According to r2SCAN+D3(BJ), C10H8Cl2AgI2N2 (space group P-1) (-3.6% biaxial strain in the (001) plane) has a volume per atom of 13.0 Å³ per atom.
According to r²SCAN, monoclinic copper tin chloride CuSnCl₃ (space group Pm) has a volume per atom of 27.5 Å³ per atom.
At the r²SCAN level, orthorhombic strontium iridium boride SrIr₂B₂ (space group Fddd) (under biaxial strain of +3% in the (001) plane) shows a volume per atom of 15.8 Å³ per atom. Experimentally, unstrained SrIr2B2 (Fddd) has a volume of 15.19 Å³/atom (diffraction).
At the PET-OMAD-S+D3(BJ) (machine-learned potential) level, triclinic P₄SeO₇ (space group P1̄) shows a volume per atom of 14.6 Å³ per atom.
According to PET-OMat-S (machine-learned potential), TaCoNiPt (space group F-43m) has a volume per atom of 13.5 Å³ per atom.
According to r²SCAN, monoclinic Cu₃AgGa₂Al₂Te₈ (space group C2) has a volume per atom of 28.1 Å³ per atom.
At the r²SCAN level, hexagonal tungsten digermanide (space group P6₂22) shows a volume per atom of 15.1 Å³ per atom.
According to SevenNet-0 (machine-learned potential), Hf2Zr2O (space group P4/mmm) has a volume per atom of 18.4 Å³ per atom.
At the MACE-MPA-0+D3(BJ) (machine-learned potential) level, Zn4InGaO7 (space group P63/mmc) shows a volume per atom of 12.1 Å³ per atom.
At the PET-OMAD-S (machine-learned potential) level, InAl4N5 (space group Imm2) shows a volume per atom of 11.4 Å³ per atom.
At the AM05 level, tetragonal intermetallic AlGaSnBi₂ (space group I4̄m2) shows a volume per atom of 25.8 Å³ per atom.
At the PBEsol level, trigonal Sn₃As₂Se₆ (space group P3̄) shows a volume per atom of 27.3 Å³ per atom.
At the r²SCAN level, trigonal ZrNbCAs (space group P3̄m1) (under biaxial strain of -1.2% in the (101̄0) plane) shows a volume per atom of 15.1 Å³ per atom.
At the r²SCAN level, NbCo4Ti5 (space group P4/mmm) (at 3 GPa) shows a volume per atom of 13.9 Å³ per atom.
According to vdW-DF-cx, tetragonal intermetallic Sc₄IrCu₃ (space group P4/mmm) has a volume per atom of 16.4 Å³ per atom.
At the MACE-MPA-0 (machine-learned potential) level, SrTaAsO6 (space group P312) shows a volume per atom of 14.1 Å³ per atom.
At the SevenNet-l3i5 (machine-learned potential) level, CuAu-ordered In₀.₅Ga₀.₅P shows a volume per atom of 23.5 Å³ per atom.
At the LDA level, hexagonal nitrogen (space group P6₃/mmc) shows a volume per atom of 17.6 Å³ per atom.
At the LDA level, MgZn3Se2Te2 (space group Cmmm) shows a volume per atom of 20.6 Å³ per atom.
According to r²SCAN, tetragonal hafnium tantalum germanide HfTa₂Ge₂ (space group P4/mbm) (-2% uniaxial deformation along [110]) has a volume per atom of 16.9 Å³ per atom.
According to HSE06, monoclinic intermetallic Mo₅Ru₃Ni₂ (space group Cm) (pressure: 10 GPa) has a volume per atom of 13.3 Å³ per atom.
According to r²SCAN, rhombohedral gallium oxide Ga₆O (space group R3̄m) has a volume per atom of 20.4 Å³ per atom.
At the PBEsol level, triclinic gold indium sulfide Au₅InS₄ (space group P1̄) shows a volume per atom of 21.5 Å³ per atom.
At the PBEsol level, orthorhombic PbCd₂STe₂ (space group Imm2) (under biaxial strain of +0.5% in the (001) plane) shows a volume per atom of 34.3 Å³ per atom.